Task: estimate the HSE result for CoPt2Pd3 (space group R32).
Answer: total magnetic moment per atom 0.72 Bohr magnetons per atom

Q: What does HSE give for GaZnAgSe3 (space group #8)?
A: The shortest Se–X distance (X in the first shell) is 2.363 Å and the longest Se bond length in the first coordination shell is 2.660 Å.

Task: estimate the M06-SX result for UFe3B2 (space group P6/mmm) (+1.5% biaxial strain in the (0001) plane).
Answer: electronic density of states near the Fermi level (within about 0.2 eV) 0.135 states/eV per atom

Q: What does vdW-DF3-opt2 give for IrSr6O (space group #162) (+0.8% [0001] uniaxial strain)?
A: The electronic density of states near the Fermi level (within about 0.2 eV) is 0.669 states/eV per atom.

Q: What does DFT-LDA give for YS2 (yttrium disulfide) (space group #14) (remark: doubtful: it includes the strain energy of another functional's geometry)?
A: The formation energy from the elements is -1.99 eV atom⁻¹.

Q: What does r²SCAN give for Zn2Hg2SeTe3 (space group #156)?
A: The calculated density is 6.765 g/cc, the mean distance to the closest neighbouring atom is 2.633 Å, the lattice parameter a is 4.405 Å, the unit cell dimension c is 14.52 Å and the avg. NN distance at the Hg site (3 neighbors) is 2.754 Å.

Q: What does r2SCAN-L give for PbS (lead sulfide) (space group #186) (+1% biaxial strain parallel to (0001))?
A: The orientationally averaged effective hole mass (harmonic average) is 0.475 mₑ.
Experiment gives unstrained PbS (Fm-3m) a hole mass of 0.1 m_e.

Q: What does HSE06+D3(BJ) give for C18H16S2 (space group #14) (under an applied pressure of 1.5 GPa)?
A: The average volume per atom is 8.9 Å³/atom.
As measured, C18H16S2 (P21/c) at ambient pressure has a volume of 10.58 Å³/atom (300 K, diffraction).

Task: estimate the optPBE-vdW result for V5Ir4Pd (space group P4/mmm).
Answer: average volume per atom 14.1 Å³/atom

Task: estimate the GGA-PBEsol result for Mo3HfSe2Te6 (space group #156).
Answer: electronic density of states near the Fermi level (within about 0.4 eV) 0.241 states/eV per atom

Task: estimate the GGA-PBEsol result for Zr3W2 (space group I4/mmm) (on the lattice of Ta3W2).
Answer: electronic density of states near the Fermi level (within about 0.2 eV) 1.413 states/eV per atom

Q: What does HSE give for AlMnNb (space group #194) (non-spin-polarized)?
A: The computed electronic band gap is 0.00 eV.

Q: What does SevenNet-l3i5 (machine-learned potential) give for Pt2TiS3Se3 (space group #156) (remark: doubtful: it includes the strain energy of another functional's geometry)?
A: The formation energy from the elements is -0.62 eV atom⁻¹.

Task: estimate the r2SCAN+D3(BJ) result for C7H3ClN2O2 (space group #2) (under an applied pressure of 1.5 GPa) (remark: doubtful).
Answer: me* 7.19 mₑ

Task: estimate the rev-vdW-DF2 result for TiHf2Te6 (space group #12).
Answer: electronic density of states near the Fermi level (within about 0.2 eV) 0.352 states/eV per atom

Q: What does HSE give for Zn2BeMgSe4 (space group #5)?
A: The average volume per atom is 22.2 Å³/atom.